{"compound": "trigonal PdNiIn2Sn4 intermetallic", "space_group": "P-3m1, trigonal", "method": "SevenNet-l3i5 (machine-learned potential)", "incompressibility [GPa]": 55}
{"compound": "monoclinic palladium nickel silicide Pd3Ni5Si8", "space_group": "Cm, monoclinic", "system": "+1.5% uniaxial strain along [001]", "method": "GGA-PBE", "density of states within about 0.4 eV of the Fermi energy [states/eV per atom]": 0.313, "energy relative to the unstrained structure [meV/atom]": 1.413, "uniaxial stress (tension positive) [GPa]": 1.960}
{"compound": "bcc magnesium metal", "method": "GGA-PBEsol", "density of states within about 0.2 eV of the Fermi energy [states/eV per atom]": 0.423, "second-order elastic constant C11 [GPa]": 36.60, "second-order elastic constant C12 [GPa]": 37.59, "second-order elastic constant C44 [GPa]": 32.27}
{"compound": "LiFePO4", "space_group": "Fdd2", "method": "PET-OMat-S (machine-learned potential)", "ΔE relative to Pnma [meV/atom]": 49.00}
{"compound": "NiCuAl", "space_group": "I4mm", "method": "GGA-PBEsol", "density of states within about 0.2 eV of the Fermi energy [states/eV per atom]": 0.447, "average band velocity magnitude at EF [10⁵ m/s]": 6.520}
{"compound": "GeSb2Se4", "system": "2D slab", "method": "GGA-PBEsol", "remark": "doubtful", "E_vac − E_VBM [eV]": 5.78}
{"compound": "tetragonal molybdenum(IV) oxide", "method": "LDA", "density of states within about 0.2 eV of the Fermi energy [states/eV per atom]": 0.948, "spin polarization P close to the Fermi level [%]": 31.54, "highest spin magnetic moment among all atomic sites [Bohr magnetons]": 1.077}
{"compound": "tetragonal rubidium copper telluride RbCuTe", "space_group": "P4/nmm, tetragonal", "system": "+1% biaxial strain in the (001) plane", "method": "PBE+D3", "calculated band gap [eV]": 0.48}
{"compound": "cubic Fe7W intermetallic", "space_group": "Im-3m, cubic", "system": "+2.25% shear strain between [110] and [001]", "method": "PW91", "magnetic moment per atom [μB per atom]": 1.74}
{"compound": "bismuth indium selenide BiInSe3", "system": "2D slab", "method": "GGA-PBEsol", "remark": "doubtful", "E_vac − E_VBM [eV]": 5.72}
{"compound": "tetragonal Mg2ScPO2", "space_group": "I4/mmm, tetragonal", "system": "at 4 GPa", "method": "GGA-PBEsol", "volume per atom [Å^3/atom]": 13.0}
{"compound": "cubic hafnium germanide Hf3Ge", "space_group": "Pm-3n, cubic", "method": "r²SCAN", "Poisson's ratio (Voigt–Reuss–Hill average)": 0.314, "polycrystalline P-wave velocity [km s⁻¹]": 3.844, "vt (polycrystal) [km s⁻¹]": 2.002, "Debye temperature (elastic) [K]": 246.3}
{"compound": "tetragonal cerium ruthenium aluminum oxide Ce2RuAlO6", "space_group": "P4/mmm, tetragonal", "system": "at 10 GPa", "method": "GGA-PBEsol", "volume change [%]": -4.142}
{"compound": "trigonal B2NP", "space_group": "P3m1, trigonal", "system": "+2% biaxial strain in the (11-20) plane", "method": "GGA-PBE", "lattice constant a [angstrom]": 2.936, "c [angstrom]": 4.968, "density ρ [g/cm^3]": 3.023, "average nearest-neighbor distance [angstrom]": 1.711, "shortest bond length from P to its first coordination sphere [angstrom]": 1.863, "longest center-to-vertex distance in the P coordination polyhedron [angstrom]": 2.024}
{"compound": "HfTi2Ni2Si3", "space_group": "Pm", "method": "GGA-PBEsol", "volume per atom [Å^3/atom]": 14.1}
{"compound": "trigonal tin silicide SnSi5", "space_group": "P3m1, trigonal", "system": "on the lattice of GeSi5", "method": "GGA-PBEsol", "second-order elastic constant C33 [GPa]": 199.1, "second-order elastic constant C44 [GPa]": 42.52, "Poisson's ratio (Voigt–Reuss–Hill average)": 0.331, "polycrystalline P-wave velocity [km s⁻¹]": 6.867, "vt (polycrystal) [km s⁻¹]": 3.450, "Debye temperature (elastic) [K]": 421.3}
{"compound": "InGaN2", "space_group": "I-42d", "method": "GFN1-xTB (tight binding)", "ΔE relative to P-6m2 [meV/atom]": -246.4}
{"compound": "tetragonal rubidium palladium silver fluoride Rb2PdAgF6", "space_group": "I4/mmm, tetragonal", "system": "-3% uniaxial strain along [001]", "method": "PW91", "density of states within about 0.2 eV of the Fermi energy [states/eV per atom]": 0.396, "energy relative to the unstrained structure [meV/atom]": 3.392, "uniaxial stress (tension positive) [GPa]": -2.337}
{"compound": "PtSSe", "system": "2D slab", "method": "GGA-PBE", "remark": "doubtful", "E_vac − E_VBM [eV]": 5.62}
{"compound": "ordered W0.5Mo0.5SSe", "system": "2D slab, +0.8% uniaxial strain along a shortest lattice vector", "method": "GGA-PBE", "E_vac − E_VBM [eV]": 5.49}
{"compound": "LiPdZn2", "space_group": "Fm-3m", "system": "at 5 GPa", "method": "rev-vdW-DF2", "volume per atom [Å^3/atom]": 13.3}
{"compound": "ScTaO4", "space_group": "P21", "system": "+3% biaxial strain in the (100) plane", "method": "LDA", "volume per atom [Å^3/atom]": 10.9}
{"compound": "trigonal CoAgCu intermetallic", "space_group": "P3m1, trigonal", "method": "r²SCAN", "density of states within about 0.4 eV of the Fermi energy [states/eV per atom]": 0.542, "highest spin magnetic moment among all atomic sites [Bohr magnetons]": 2.043}
{"compound": "tetragonal platinum manganese antimonide PtMnSb", "space_group": "I-4m2, tetragonal", "method": "r²SCAN", "remark": "not the ground state", "density of states within about 0.4 eV of the Fermi energy [states/eV per atom]": 0.386, "highest spin magnetic moment among all atomic sites [Bohr magnetons]": 4.160, "experiment": "PtMnSb (F-43m): ordered moment = 4.02 μB (for Mn, XMCD sum rules)"}